Crystal & Space group & Case & Method & Remark & Theoretical Eg [eV] & experiment \\
\hline
La2S3 & R-3 & - & RS-DDH & - & 3.99 & La2S3 (phase not stated): band gap 2.8 eV \\
BaZrF6 & Cmme & - & r2SCAN+D3(BJ) & - & 7.17 & - \\
tetragonal MnPb₂ & I4/mcm, #140 & - & N12 & not the ground state & 0.00 & - \\
TaAu3 & P4/mmm & - & WC & - & 0.00 & - \\
orthorhombic NbZn₂ & Immm, #71 & lattice parameters set to NbPd₂ values & r²SCAN & - & 0.00 & - \\
cubic HfPdGe & F-43m, #216 & lattice parameters set to TiPdGe values & HSE & - & 0.96 & - \\
wurtzite zinc selenide & - & at a pressure of 4 GPa & PBE0 & - & 3.24 & ZnSe (wurtzite, P63mc) at ambient pressure: band gap 2.8 eV \\
tetragonal IrGe & P4/nmm, #129 & lattice parameters set to NiGe values & HSE & - & 0.00 & unstrained IrGe (Pnma): band gap 0 eV (a metal, no gap) \\
tetragonal Pt₂CuAu & I4/mmm, #139 & lattice parameters set to Pt₂CuZn values & WC & - & 0.00 & - \\
rhombohedral lanthanum gallate & - & uniaxial [0001] strain of -3%, laterally clamped & DD-RSH-CAM & - & 6.82 & unstrained LaGaO3 (Pnma): band gap 4.4 eV \\
trigonal Sr₂PbSe₃ & P-3m1, #164 & - & HSE & - & 2.39 & - \\
CsNa2BiF6 & R3 & - & GGA-PBEsol & - & 4.90 & - \\
tetragonal VAuGa₂ & P4/mmm, #123 & - & HSE & - & 0.00 & - \\
orthorhombic Hf₃CN₂ & Immm, #71 & lattice parameters set to Ti₃CN₂ values & HSE12s & - & 0.00 & - \\
rhombohedral Ga₃Al₂N₄Sb & R3m, #160 & - & HISS & - & 0.00 & - \\
wurtz-stannite Cu₂HgSiS₄ & - & - & HSE & - & 1.68 & - \\
ZnTe & F-43m & +1.5% shear strain between [001] and [110] & SCAN+rVV10 & - & 1.61 & unstrained ZnTe (F-43m): band gap 2.3 eV (bulk) \\
A15 Nb3Sn & Pm-3n & -1% uniaxial strain along [111] & HSE & - & 0.00 & unstrained Nb3Sn (A15, Pm-3n): band gap 0 eV (a metal, no gap) \\
trigonal Hf₃TiP₄ & P3m1, #156 & at a pressure of 5 GPa & r2SCAN-L & - & 0.00 & - \\
trigonal InAlN₂ & P3m1, #156 & - & HSE06@PBE & - & 2.05 & Al0.5In0.5N (alloy, wurtzite, P63mc): optical gap 2.56 eV (film, sputtered on sapphire, degenerate n-type 10^20-10^21 cm-3, Burstein-Moss shifted) \\
BaCaBeSb2 & Cmc21 & at 2 GPa & r2SCANh+SOC & - & 0.55 & - \\
cubic CdSn & Pm-3m, #221 & - & HSE03 & - & 0.00 & - \\
orthorhombic InAl₂P₃ & Immm, #71 & lattice parameters set to GaAl₂P₃ values & HSE03 & - & 0.00 & - \\
rhombohedral Sn₃Ge₂ & R3m, #160 & - & r2SCAN+D3(BJ)-ATM & - & 0.00 & - \\